First-principles data

PBEsol predicts that a CsLi2Sb(100) slab (space group #59) (14.3 Å thick film) has a calculated minimum direct band gap of 1.213 eV. HSE06 gives the (11-20) surface of BaRh2Zn (space group R3m) (4.4 Å film) (remark: doubtful) a calculated minimum direct band gap of 0.463 eV. r2SCAN gives a TlSe-type InGaSe2(100) slab (4.0 Å thick film) a calculated minimum direct band gap of 0.275 eV. Experimentally, bulk BaSnO3 (cubic perovskite, Pm-3m) has a smallest direct gap of 3.5 eV (approximate). HSE12 gives a BaSnO3(11-20) slab (space group #148) (5.7 Å thick film) a calculated minimum direct band gap of 4.574 eV. HSE06 gives a (11-20) film of KIrS2 (about 11 Å thick (on the ordered crystal's own axes), with Cs for the outermost K) a calculated minimum direct band gap of 1.374 eV. When TeI (α, P-1) is measured, the optical gap is 1.32 eV (optical). HISS gives β-TeI a calculated minimum direct band gap of 1.871 eV and a harmonic average of the effective mass of holes over crystal directions of 1.056 m_e. HSE06 gives K2SCl6 (space group #12) a calculated minimum direct band gap of 3.159 eV. HSE06 gives Ga3P2As (space group #12) a calculated minimum direct band gap of 1.662 eV. HSE06 predicts that the (11-20) surface of NaO (space group P63/mmc) (9.2 Å film) has a calculated minimum direct band gap of 3.046 eV. HISS predicts that a Ba2SeH2(10-11) slab (space group #164) (13.9 Å thick film) has a calculated minimum direct band gap of 3.002 eV. In the lab, bulk ZrW2O8 (P213) shows a band gap of 4.0 eV (powder). HSE12s+SOC predicts that a 2D slab of ZrW2O8 (space group #164) (2L) has a calculated minimum direct band gap of 5.117 eV. HSE06 predicts that a thin film exposing the (11-20) face of Cs2KI3 (≈10-Å-thick layer, film plane {110} in the underlying cubic frame, outermost Cs exchanged for Tl) has a calculated minimum direct band gap of 3.981 eV. HSE06 predicts that CsSnF3 (space group #62) (remark: doubtful: this method may have relaxed the cell to another structure than the given one) has a calculated minimum direct band gap of 4.656 eV. Experimentally, MgZn3O4 (alloy, P63mc) has a band gap of 3.83 eV (film, optical absorption). HISS gives a MgZn3O4(100) slab (space group #139) (4.3 Å thick film) a calculated minimum direct band gap of 4.291 eV. r2SCAN predicts that the (001) surface of HfTi2GeO8 (space group Immm) (9.8 Å film) has a calculated minimum direct band gap of 1.814 eV. HSE12s gives HgZn3STe3 (space group #156) a calculated minimum direct band gap of 0.549 eV and a harmonic average of the effective mass of holes over crystal directions of 0.251 m_e.